Computed values

When a (110)-oriented surface of calcium dihydride [Fm-3m] (5.7 Å film) is calculated with PBEsol, the ionization potential is 3.12 eV.

When a (001)-oriented surface of tetragonal gamma-lithium metaaluminate (7.8 Å film) is calculated with RPBE, the ionization potential is 6.19 eV.

When the (010) surface of fergusonite YNbO4 [C2/c] (5.5 Å film) is calculated with PBEsol, the ionization potential is 7.11 eV.

We ran PBEsol on a (100)-oriented surface of CGe2Si2Sn [Imm2] (3.6 Å film) and found that its ionization potential is 4.80 eV.

We ran r2SCAN on a (010)-oriented surface of CdMgS4Zn2 [Cm] (5.9 Å film) and found that its ionization potential is 6.38 eV.

When a sheet of Sc4S3Se3 is calculated with HSE06, the ionization potential is 7.08 eV.

When a 2D sheet of Al2SeTe [R3m] (1 layer) is calculated with HSE06 (remark: doubtful), the ionization potential is 5.66 eV.

When a 2D sheet of ferric bromide [R-3] (2 layers) is calculated with PBE, the ionization potential is 6.41 eV.

We ran PBEsol on a (100)-oriented surface of C5HfSi4 [I-4] (14.1 Å film) and found that its ionization potential is 5.09 eV.

When a 2D sheet of HfSSe [P2_1/m] (3 layers) is calculated with optB88-vdW, the ionization potential is 6.11 eV.

When a (11-20)-oriented surface of AsK2SbSn2 [P3m1] (6.5 Å film) is calculated with PBE0@PBE, the ionization potential is 3.88 eV.

We ran HSE06@PBE on a 2D sheet of Ga4Se3Te [P2/m] (1 layer) (remark: doubtful) and found that its ionization potential is 5.83 eV.

When a vanadium atom occupying a molybdenum lattice site in a sheet of molybdenum(IV) selenide (14.3% V) is calculated with r2SCAN, the ionization potential is 5.56 eV.

When a (11-20)-oriented surface of Al2NP [R3m] (8.6 Å film) is calculated with HSE06, the ionization potential is 5.44 eV.

We ran HSE06 on a (11-20)-oriented surface of aluminium hydride [R-3c] (11.0 Å film) and found that its ionization potential is 7.27 eV.

We ran rev-vdW-DF2 on a 2D sheet of zinc dichloride [R-3m] (1 layer) and found that its ionization potential is 7.96 eV.

We ran PBE on a (10-11)-oriented surface of titania [P6_222] (7.8 Å film) and found that its ionization potential is 7.87 eV. Measurements on TiO2 (phase not stated) find an ionisation energy of 7.3 eV.

We ran revTPSS on the (10-10) surface of hexagonal diamond Si [P63/mmc] (13.3 Å film, hydrogen-capped) and found that its ionization potential is 4.58 eV.

When a (11-20)-oriented surface of AlBN2 [R3m] (5.7 Å film) is calculated with PBEsol, the ionization potential is 5.34 eV.

When a (11-20)-oriented surface of AlN4Sc3 [R-3m] (7.7 Å film) is calculated with r2SCAN, the ionization potential is 3.44 eV.

When a 2D sheet of orthorhombic germanium monoselenide (1 layer) is calculated with HSE06@PBE, the ionization potential is 4.75 eV. Experimentally, GeSe (orthorhombic (GeS-type, Pnma)) has an ionisation energy of 5.47 eV (photoemission).

We ran LDA on the (11-20) surface of InGa2ScN4 [P3m1] (8.4 Å film) and found that its ionization potential is 5.07 eV.

We ran PBE on a (110)-oriented surface of PtSiTi [F-43m] (10.4 Å film) and found that its ionization potential is 4.21 eV.

When a sheet of 2H-WS2 [P63/mmc] (3 layers) is calculated with r2SCAN, the ionization potential is 5.40 eV. In experiments on WS2 (R3m), the ionisation energy is 5.74 eV (film, 1 layer).

We ran LDA on a (11-20)-oriented surface of AlCu2InSe4 [P-3m1] (9.9 Å film) and found that its ionization potential is 5.64 eV.

We ran PBE on the (110) surface of Pb5S2Se3 [C2/m] (16.4 Å film) and found that its ionization potential is 4.68 eV.

When a sheet of GeCr2SiTe6 [R3] (3 layers) is calculated with PBE+D3(BJ), the ionization potential is 4.89 eV.

When a (11-20)-oriented surface of CaF6Sr2 [P-3m1] (5.9 Å film) is calculated with PBE+D3, the ionization potential is 5.85 eV.

When a (11-20)-oriented surface of Al2CS [R3m] (6.9 Å film) is calculated with r2SCAN, the ionization potential is 4.99 eV.

When a 2D sheet of Bi2GeTe4 [R-3m] (1 layer) is calculated with LDA, the ionization potential is 5.27 eV.

We ran PBEsol on the (010) surface of monoclinic HfO2 [P21/c] (7.8 Å film) and found that its ionization potential is 3.73 eV.

We ran RPBE on a (11-20)-oriented surface of AlAsBSb [R3m] (7.7 Å film) and found that its ionization potential is 4.87 eV.